{"formula": "CdSnO3", "sg": "C2/m", "xc": "MACE-MPA-0 (machine-learned potential)", "frequency of the lowest Γ-point optical mode (negative values denote imaginary frequencies) [cm-1]": -76.62}
{"formula": "ordered ZrS0.4Se1.6", "sg": "P-3m1, trigonal", "xc": "LDA", "remark": "doubtful: it includes the strain energy of another functional's geometry", "heat of formation [eV atom⁻¹]": -1.41}
{"formula": "IrRhAl6", "sg": "P-6m2", "xc": "r2SCAN+SOC", "remark": "doubtful: it includes the strain energy of another functional's geometry", "heat of formation [eV atom⁻¹]": -0.56}
{"formula": "MgI2", "sg": "R-3m, rhombohedral", "xc": "PBE+D3(BJ)", "frequency of the lowest Γ-point optical mode (negative values denote imaginary frequencies) [cm-1]": 64.88}
{"formula": "AgBiCr2O8", "sg": "I-4, tetragonal", "case": "+1.8% [100]/[001] shear strain", "xc": "PBEsol", "ΔE vs. the undeformed cell [meV/atom]": 0.352, "tangential stress [GPa]": 0.512}
{"formula": "6H-ZnS", "case": "initial space group P63mc, form 1", "xc": "PBEsol", "heat of formation [eV atom⁻¹]": -0.81, "observed": "ZnS (sphalerite, F-43m): formation enthalpy -202.9 kJ/mol (298 K)"}
{"formula": "zinc-blende GaN", "sg": "F-43m, cubic", "case": "-0.75% equibiaxial strain in (001)", "xc": "GFN1-xTB (tight binding)", "mean atomic volume [Å³/atom]": 12.8, "observed": "unstrained GaN (P63mc): volume 11.52 Å³/atom (diffraction)"}
{"formula": "SbGaAs2", "sg": "P3m1, trigonal", "xc": "LDA", "remark": "without LO-TO splitting", "highest phonon wavenumber at q = 0 (without LO–TO splitting) [cm-1]": 276}
{"formula": "B-alpha CsSnI3", "xc": "PBEsol", "heat of formation [eV atom⁻¹]": -1.11}
{"formula": "Al4PAs2Sb", "sg": "R3m, rhombohedral", "case": "+0.5% uniaxial strain parallel to [0001]", "xc": "B3LYP", "theoretical energy gap [eV]": 1.69}
{"formula": "LuAuSn", "sg": "P63mc, hexagonal", "case": "pressurized to 4.5 GPa", "xc": "PBE", "D(E_F) [states/eV per atom]": 0.148}
{"formula": "orthorhombic tridymite (SiO2)", "sg": "C2221, orthorhombic", "case": "(100)-plane biaxial strain: -2.4%, cell clamped out of plane", "xc": "PET-OMat-S (machine-learned potential)", "ΔE vs. the undeformed cell [meV/atom]": 5.604, "half-trace of the in-plane stress tensor (compression negative) [GPa]": -2.433}
{"formula": "HfP2S6", "sg": "Fdd2, orthorhombic", "case": "(001)-plane biaxial strain: +1%, cell clamped out of plane", "xc": "HSE06@PBE", "theoretical E_g (direct) [eV]": 3.470}
{"formula": "Se", "sg": "P3121, trigonal", "xc": "r2SCAN+D3(BJ)-ATM", "remark": "doubtful: it relaxed to a cell whose proportions differ from the given one's by over 8%", "C13 [GPa]": 18.52, "C33 [GPa]": 87.17, "C44 [GPa]": 19.88, "ν_VRH": 0.267, "observed": "C13 20.2 GPa (single crystal), C33 74.1 GPa (hexagonal, single crystal, 300 K), C44 14.9 GPa (hexagonal, single crystal, 300 K), Poisson's ratio 0.27 (trigonal, isotropic value calculated from elastic data)"}
{"formula": "VWMoSi6", "sg": "Fmm2, orthorhombic", "case": "+2.25% [100]/[010] shear strain", "xc": "PBE", "DOS near E_F (about ±0.2 eV) [states/eV per atom]": 0.336, "ΔE vs. the undeformed cell [meV/atom]": 4.238, "tangential stress [GPa]": 4.499}
{"formula": "MgCoO2", "sg": "R-3m, rhombohedral", "xc": "PBEsol", "remark": "without LO-TO splitting", "highest phonon wavenumber at q = 0 (without LO–TO splitting) [cm-1]": 546}